First-principles data

In<sub>2</sub>Au(110) surface (Fm-3m, cubic), 6.9 Å thick film
functional: GGA-PBEsol
work function: 4.26 eV

ZrNb2CN2 (Immm)
functional: r²SCAN
lattice constant a: 3.195 Å
lattice constant b: 4.518 Å
lattice constant c: 9.503 Å
density: 7.675 g/cm³
mean distance to the nearest neighbour: 2.213 Å
shortest distance between two atoms: 2.164 Å

Zn<sub>4</sub>MgO<sub>5</sub> (I-4, tetragonal)
functional: GGA-PBE
theoretical smallest direct gap: 1.377 eV
experiment: Zn0.8Mg0.2O (alloy, Fm-3m): smallest direct gap 4.73 eV (film, abstract says band gap)

CdLi (P-6m2, hexagonal), substitutional Ga impurity at the Cd site, on 1 of 18 sublattice sites
functional: GGA-PBE
lattice constant a: 3.098 Å
lattice constant c: 4.756 Å
mean distance from the doped site to its 12 nearest neighbours: 2.997 Å
change in volume per atom: -1.040 %

wurtzite HgSe (P63mc), (10-10) surface, 15.1 Å film
functional: GGA-PBEsol
mean distance to the nearest neighbour: 2.621 Å
distance between the film's outermost nuclei: 12.99 Å
shortest distance between two atoms: 2.546 Å

Al<sub>2</sub>ScLaO<sub>6</sub> (Imm2, orthorhombic), neutral La-site vacancy, 40-atom supercell, referenced to the pure elements
functional: GGA-PBE
defect formation energy: 12.22 eV

Fe3Ge (P63/mmc)
functional: SevenNet-l3i5 (machine-learned potential)
volume: 12.0 Å³ per atom
experiment: volume 12.21 Å³/atom (diffraction)

BiSbTe3 (C2/m), sheet, 1 layer
functional: r2SCAN+rVV10
electron affinity: 4.20 eV

GeBi<sub>2</sub>Te<sub>4</sub>, neutral Te-site vacancy (3-fold site) in a sheet, 28-atom supercell
functional: GGA-PBE
remark: doubtful
electron affinity: 4.18 eV

Si<sub>7</sub>C (P-43m, cubic)
functional: GGA-PBE
density of states within about 0.4 eV of the Fermi level: 0.075 states/eV per atom

La2ScAlO6 (R-3)
functional: SevenNet-l3i5 (machine-learned potential)
remark: doubtful: the cell is unstable against strain in DFT
shear modulus (Hill average): 74.67 GPa
Young's modulus (Hill average): 194.9 GPa
elastic constant C11: 286.6 GPa
elastic constant C12: 133.8 GPa
elastic constant C13: 96.18 GPa
elastic constant C33: 277.6 GPa

hexagonal cesium cadmium bromide(10-10) surface, 6.6 Å thick film
functional: GGA-PBEsol
surface energy: 0.08 J/m²

HfSSe, substitutional Bi impurity at the Hf site in a sheet, 8.33% Bi doping
functional: GGA-PBE
remark: doubtful: the k-mesh, or the interpolation on it, may be too coarse
work function: 6.02 eV

B<sub>6</sub>P<sub>5</sub>As (Cm, monoclinic), substitutional C impurity at the P site (site 4 of 5), on 1 of 15 sublattice sites
functional: PBEsol+D3(BJ)
remark: doubtful: it includes the strain energy of another functional's geometry
substitution energy: 2.25 eV

B1 lead selenide
functional: r²SCAN
lattice constant a: 6.182 Å
experiment: a = 6.125 Å (cubic)

lonsdaleite (carbon) (P6<sub>3</sub>/mmc, hexagonal), (0001) facet, 12.5 Å film with H-terminated surfaces
functional: GGA-PBEsol
electron affinity: 0.75 eV

B2 cobalt monosilicide(110) surface, 9.7 Å thick film
functional: LDA
remark: doubtful
work function: 5.05 eV
experiment: CoSi (P213): work function 4.87 eV (polycrystal)

Ba<sub>3</sub>Rb (P6<sub>3</sub>/mmc, hexagonal)
functional: PET-MAD-S 1.6 (machine-learned potential)
volume: 70.4 Å³ per atom

ZnMgO<sub>2</sub>, (11-20) film, film thickness ~8 Å, {110}-oriented with respect to the parent cubic axes, Sn in place of the outermost Mg
functional: r2SCAN+rVV10
electron affinity: 3.43 eV

Mo2SSeTe2 (P3m1, no. 156)
functional: LDA
theoretical gap between filled and empty levels: 0.000 eV

Al<sub>2</sub>ScP<sub>3</sub> (P-6m2, hexagonal)
functional: GGA-PBE
density of states within about 0.2 eV of the Fermi level: 0.184 states/eV per atom

CdO (cadmium oxide) (Fm-3m, cubic), substitutional P impurity at the O site, on 1 of 16 sublattice sites
functional: SevenNet-l3i5 (machine-learned potential)
substitution energy: 3.22 eV

Al<sub>3</sub>Pt<sub>4</sub>Ge (R3, rhombohedral)
functional: MACE-MPA-0 (machine-learned potential)
energy of formation: -0.84 eV per atom

CoNiSi4 (P-1), neutral Si vacancy (site 2 of 4), 36-atom cell
functional: r²SCAN
density of states within about 0.4 eV of the Fermi level: 0.247 states/eV per atom

PdPtGe<sub>2</sub>(010) surface (Pmn2<sub>1</sub>, orthorhombic), 11.6 Å thick film
functional: GGA-PBEsol
density of states within about 0.2 eV of the Fermi level: 0.355 states/eV per atom

wurtzite SiGe (P63mc)
functional: r²SCAN
volume: 21.3 Å³ per atom

Hf2Ti2C3N (R3m), neutral C vacancy (site 3 of 3), 32-atom cell, from the pure elements
functional: GGA-PBE
remark: doubtful: it includes the strain energy of another functional's geometry
defect formation energy: 1.54 eV

PdRuSi<sub>4</sub> (R-3m, rhombohedral), neutral Si-on-Pd antisite defect, 24-atom supercell
functional: GGA-PBE
density of states within about 0.4 eV of the Fermi level: 0.363 states/eV per atom

BN, Si substituting for B in a sheet, 1 in 16
functional: GGA-PBEsol
substitution energy: 3.07 eV

GeC (germanium carbide) (P6<sub>3</sub>/mmc, hexagonal), sheet, 1-layer
functional: HSE06@PBE
theoretical band gap: 2.84 eV

SnGeSi<sub>4</sub>O<sub>12</sub> (C2, monoclinic)
functional: GGA-PBE
density: 3.214 g/cm³
mean distance to the nearest neighbour: 1.666 Å
lattice constant a: 14.42 Å
lattice constant b: 4.979 Å
lattice constant c: 9.108 Å
β of the conventional cell: 128.5 °

MgCaGe<sub>2</sub>Si<sub>2</sub>(11-20) surface (R3m, rhombohedral), 5.8 Å thick film
functional: PET-OMat-S (machine-learned potential)
surface energy: 0.71 J/m²